Simulation summary

compound; symmetry; case; functional; remark; result; expt.
sodium azide; R-3m, #166; +1% axial strain in the [11-20] direction; PBEsol+D3(BJ); -; direction-averaged hole mass mh (harmonic mean) 2.371 m0; -
InAlN2; R3m; -1.6% biaxial strain in the (0001) plane; PBEsol; -; "unit-cell parameter a 3.248 Å; c lattice constant 16.53 Å; theoretical density 5.601 g/cm^3; average distance from each atom to its closest neighbor 1.940 Å; d_min(N–first shell) 1.857 Å; maximum first-shell N–neighbour separation r_max 2.167 Å"; -
CaSnN2; R-3m, #166; -; r2SCAN; -; direction-averaged hole mass mh (harmonic mean) 0.806 m0; -
rock-salt niobium monocarbide; Fm-3m, #225; P = 3 GPa; PET-MAD-S 1.6 (machine-learned potential); -; average volume per atom 11.2 Å³ per atom; NbC (Fm-3m) at ambient pressure: volume 11.16 Å³/atom (diffraction)
rock-salt titanium nitride; -; -3.6% axial strain in the [110] direction; GFN1-xTB (tight binding); -; "ΔE vs. the undeformed cell 10.61 meV atom⁻¹; uniaxial normal stress (compression negative) -10.83 GPa"; -
tetragonal PTO; P4mm, #99; under biaxial strain of -0.8% in the (001) plane; LDA; -; "ΔE vs. the undeformed cell 0.969 meV atom⁻¹; average in-plane stress (σxx + σyy)/2 (tensile > 0) -1.596 GPa"; -
α-gallium nitride; -; in the unit cell of AlN; PBEsol; -; "average distance from each atom to its closest neighbor 1.895 Å; mean distance between the gallium site and the 4 closest atoms 1.895 Å"; -
Al2GaN3; Immm; -; PBEsol; -; average volume per atom 8.7 Å³ per atom; -
ordered Ta0.5Nb0.5C; P-6m2, #187; -; MS2; -; calculated bandgap 0.00 eV; -
rock-salt NaBr; Fm-3m; -0.5% biaxial strain in the (110) plane; WC; -; direction-averaged hole mass mh (harmonic mean) 0.958 m0; -
AlB2-type scandium diboride; P6/mmm, #191; P = 10 GPa; PBEsol; -; volumetric change -4.492 %; -
NaNSiO; R3m; -; vdW-DF2; doubtful: the gap is so narrow that the bands may be crossed or inverted; calculated minimum direct band gap 0.091 eV; -
LuTi3H8; Pm-3m, #221; -; PBEsol; -; "theoretical density 5.870 g/cm^3; average distance from each atom to its closest neighbor 1.933 Å; unit-cell parameter a 4.521 Å; mean nearest-neighbour (NN) distance of lutetium for a coordination number of 8 2.082 Å; mean nearest-neighbour (NN) distance of titanium for a coordination number of 8 1.920 Å"; -
calcium magnesium nitride; P-3m1, #164; under biaxial strain of -2.4% in the (0001) plane; PBEsol; -; bulk modulus 122 GPa; -
Ti2Mo; P-3m1; -; PBEsol; -; "theoretical density 6.741 g/cm^3; average distance from each atom to its closest neighbor 2.666 Å; unit-cell parameter a 4.404 Å; c lattice constant 2.811 Å; mean distance between the titanium site and the 8 closest atoms 2.758 Å"; -
ScInN2; P4/mmm; +1.2% shear strain between [001] and [110]; PBEsol; -; calculated minimum direct band gap 0.932 eV; -
germania; I41/amd, #141; -; PBEsol; -; "GH 89.20 GPa; modulus of elasticity (Hill average) 230.1 GPa; energy relative to the rutile phase 73.02 meV atom⁻¹; VRH Poisson's ratio 0.290; isotropic aggregate VP 7.396 km s⁻¹"; "GeO2 (amorphous): shear modulus 18 GPa; GeO2 (amorphous, glass): Young's modulus 43.3 GPa; GeO2 (amorphous, vitreous): Poisson's ratio 0.19 (77 K); GeO2 (rutile, P42/mnm): longitudinal speed of sound 8.56 km/s (298 K)"
L11 NiCu; R-3m, #166; -; PBEsol; -; "average electron speed at the Fermi level 3.476 10⁵ m/s; Drude plasma energy ħω_p averaged over directions 5.471 eV; bare in-plane plasma frequency ωp,ab 5.877 eV; ρ0λ averaged over transport directions 6.826 10⁻¹⁶ Ω m²; ρλ figure of merit for basal-plane transport 5.739 10⁻¹⁶ Ω m²; ρλ figure of merit for c-axis transport 10.98 10⁻¹⁶ Ω m²"; -
ordered Ge0.5Si0.5C; P-4m2, #115; under biaxial strain of -1% in the (100) plane; PBEsol; -; "isotropic aggregate VP 9.675 km s⁻¹; transverse elastic wave velocity in the polycrystal 5.981 km s⁻¹; Debye temperature derived from elastic moduli 885.8 K"; -
Na4Cl3F; Pm-3m, #221; -; BLYP; -; calculated bandgap 4.93 eV; -
NaCl-type calcium sulfide; -; -1% axial strain in the [001] direction; r2SCAN+rVV10; -; average volume per atom 22.7 Å³ per atom; unstrained CaS (Fm-3m): volume 23.03 Å³/atom (diffraction)
GaSbBP3; P3m1, #156; -; PET-OMat-S (machine-learned potential); -; lowest optical phonon frequency at Γ (imaginary shown as negative) 46.12 cm⁻¹; -
AlNbC2; R-3m, #166; -; PET-OMat-S (machine-learned potential); -; lowest optical phonon frequency at Γ (imaginary shown as negative) 109.6 cm⁻¹; -
zinc-blende boron phosphide; -; -; LDA; -; average volume per atom 11.4 Å³ per atom; volume 11.77 Å³/atom (diffraction)